We ran PBE0 on C40 VSi₂ (space group No. 181) and found that its volume is 12.3 Å³/atom. In experiments on it, the volume is 12.82 Å³/atom (diffraction).
We ran r²SCAN on bcc Cs and found that its volume is 123.5 Å³/atom. In the lab, it shows a volume of 111.66 Å³/atom (78 K, diffraction).
We ran vdW-DF3-opt2 on CsCl-type CsBr (space group Pm-3m) and found that its volume is 38.3 Å³/atom.
We ran revPBE+D3 on α-CsCl and found that its volume is 37.0 Å³/atom. In the lab, it shows a volume of 34.84 Å³/atom (diffraction).
When NbCo3 (space group P63mc) is calculated with LAK, the volume is 13.5 Å³/atom.
We ran BLYP on Fe3Al (space group Fm-3m) and found that its volume is 12.2 Å³/atom.
When MgCu2-type CePt₂ is calculated with PET-OMATPES (a learned potential that was trained on r2SCAN), at its own relaxed structure and not DFT's, the volume is 19.1 Å³/atom.
We ran RPBE on CeMoO4Cl (space group Pc) and found that its volume is 17.0 Å³/atom. In experiments on it, the volume is 15.71 Å³/atom (297 K, diffraction).
When AgAuTe4 (space group P2/c) is calculated with vdW-DF-cx, the volume is 27.1 Å³/atom. Measurements on it find a volume of 27.76 Å³/atom (diffraction).
When L12 FeNi₃ is calculated with rev-vdW-DF2, the volume is 10.9 Å³/atom. When it is measured, the volume is 11.14 Å³/atom (diffraction).
We ran PBE+D3 on orthorhombic Ag2SO4 (space group Fddd) and found that its volume is 13.9 Å³/atom. In experiments on Ag2SO4 (Fddd), the volume is 13.40 Å³/atom (diffraction).
We ran r2SCAN+D3 on orthorhombic DyFeO₃ and found that its volume is 11.1 Å³/atom. Experimentally, it has a volume of 11.31 Å³/atom (293 K, diffraction).
When argyrodite (Ag₈GeS₆) is calculated with PBE0, the volume is 20.6 Å³/atom. In the lab, it shows a volume of 19.99 Å³/atom (diffraction).
We ran r²SCAN on yellow-phase CsSnI₃ (space group No. 62) and found that its volume is 45.5 Å³/atom. As measured, CsSnI3 (Pnma) has a volume of 43.59 Å³/atom (300 K, diffraction).
We ran PBE0 on zero-dimensional perovskite Cs₄PbBr₆ and found that its volume is 44.7 Å³/atom. When it is measured, the volume is 42.84 Å³/atom (diffraction).
We ran revPBE on Na3 Si17 (space group No. 227) and found that its volume is 20.5 Å³/atom.